Simulation summary

Calculations on cubic CoAsS [P213] with DFT-r2SCAN yield an average volume per atom of 14.3 Å^3/atom. When CoAsS (Pca21) is measured, the volume is 14.51 Å³/atom (diffraction). With DFT-r2SCAN, we obtain for tetragonal LiSr2CoN2 [P42/mnm] an average volume per atom of 17.7 Å^3/atom. With r2SCAN+rVV10, we obtain for α-TiNI an average volume per atom of 20.8 Å^3/atom. Measurements on TiNI (Pmmn) find a volume of 20.68 Å³/atom (diffraction). Calculations on Ba3Ta2VO9 [P-3m1] with r2SCAN+U yield an average volume per atom of 13.7 Å^3/atom. With DFT-r2SCAN, we obtain for ilmenite ZnSnO3 an average volume per atom of 11.4 Å^3/atom. With r2SCAN+rVV10, we obtain for tetragonal GdOBr [P4/nmm] an average volume per atom of 20.3 Å^3/atom. Calculations on Rb2MnSe2 [Ibam] with r2SCAN+rVV10 yield an average volume per atom of 32.2 Å^3/atom. In experiments on it, the volume is 33.13 Å³/atom (diffraction). Calculations on CaY2O4 [Fd-3m] with DFT-r2SCAN yield an average volume per atom of 15.8 Å^3/atom.